Simulation summary

compound  space group  system  method  remark  formation energy per atom [eV/atom]  lab value
Cu<sub>2</sub>Bi<sub>2</sub>Al<sub>2</sub>S<sub>3</sub>Cl<sub>8</sub>  No. 176  -  PBE+D3(BJ)  -  -1.06  -
ordered Zn<sub>0.5</sub>Hg<sub>0.5</sub>B<sub>2</sub>CSi  No. 6  -  PET-MAD-S 1.6 (machine-learned potential)  -  0.39  -
Ca4SiGe  P4/mmm  -  GGA-PBEsol  -  -0.53  -
ordered In<sub>0.25</sub>Ga<sub>0.25</sub>Al<sub>0.5</sub>  No. 6  -  r²SCAN  -  0.16  -
ordered Ta<sub>0.75</sub>Nb<sub>0.25</sub>C  No. 221  -  GGA-PBE  -  -0.64  -
W<sub>4</sub>Ag  No. 139  -  MACE-MPA-0 (machine-learned potential)  -  0.44  -
ordered MoGe<sub>0.5</sub>Si<sub>1.5</sub>  No. 38  -  GGA-PBEsol  -  -0.49  -
NaTh<sub>3</sub>  No. 221  -  DFT-LDA  doubtful: it includes the strain energy of another functional's geometry  0.42  -
HfNi4As2  P42/mnm  -  PET-OMat-S (machine-learned potential)  -  -0.49  -
ordered Na<sub>2</sub>Se<sub>2.5</sub>S<sub>0.5</sub>  No. 8  -  r²SCAN  -  -0.78  -
ZrSnS4  P2/m  -  PBE+D3(BJ)  -  -1.05  -
HfPtS<sub>4</sub>  -  sheet  GGA-PBEsol  -  -0.98  -
Sr<sub>3</sub>BaHF<sub>7</sub>  No. 38  -  SevenNet-0 (machine-learned potential)  -  -3.47  -
KAg<sub>2</sub>AsO<sub>4</sub>  No. 121  -  PBE+D3  doubtful: it includes the strain energy of another functional's geometry  -1.04  -
Ti3Ag  Imm2  -  r²SCAN  doubtful: it includes the strain energy of another functional's geometry  0.10  -
ScIn<sub>3</sub>O<sub>6</sub>  No. 146  -  SevenNet-0 (machine-learned potential)  -  -2.07  -
CoPtNi  No. 44  -  GGA-PBEsol  -  -0.07  -
MoO<sub>3</sub>  No. 129  -  r²SCAN  -  -2.04  MoO3 (Pnma): formation enthalpy = -744.5 kJ/mol (powder, combustion calorimetry)
Hf<sub>2</sub>Ga  No. 140  -  GGA-PBE  -  -0.40  -
ordered Hf<sub>0.5</sub>Zr<sub>0.5</sub>GeO<sub>4</sub>  No. 6  -  GGA-PBEsol  -  -2.59  -
ordered Al<sub>0.75</sub>In<sub>0.25</sub>P<sub>0.5</sub>As<sub>0.5</sub>  No. 42  -  r²SCAN  doubtful: it includes the strain energy of another functional's geometry  -0.61  -
RbLi4La  P6/mmm  -  PET-OMat-S (machine-learned potential)  -  0.22  -
PbSnSeTe  No. 160  -  GGA-PBEsol  -  -0.41  -
ordered AlP<sub>0.25</sub>As<sub>0.5</sub>Sb<sub>0.25</sub>  No. 25  -  MACE-MPA-0 (machine-learned potential)  -  -0.42  -
SnGeSe2  Pmc21  sheet, 1 layer  DFT-LDA  doubtful: it includes the strain energy of another functional's geometry  -0.17  -
WTiO<sub>4</sub>  No. 8  -  rSCAN  doubtful: it includes the strain energy of another functional's geometry  -2.60  -
Al<sub>5</sub>InP<sub>2</sub>As<sub>3</sub>Sb  No. 1  -  GGA-PBEsol  doubtful: it includes the strain energy of another functional's geometry  -0.36  -
W<sub>2</sub>MoS<sub>6</sub>  No. 8  -  MACE-MPA-0+D3(BJ) (machine-learned potential)  -  -0.97  -
GeSi<sub>2</sub>O<sub>6</sub>  No. 15  -  MACE-MPA-0 (machine-learned potential)  -  -2.50  -
CsAuO  No. 63  -  GGA-PBEsol  -  -0.84  -
ordered Hf<sub>2.5</sub>Zr<sub>0.5</sub>AlN  No. 8  -  PET-MAD-S 1.6 (machine-learned potential)  -  -1.05  -
PI3  R-3  -  DFT-LDA  -  -0.45  PI3 (hexagonal, P63): formation enthalpy = -10.9 kcal/mol (298 K)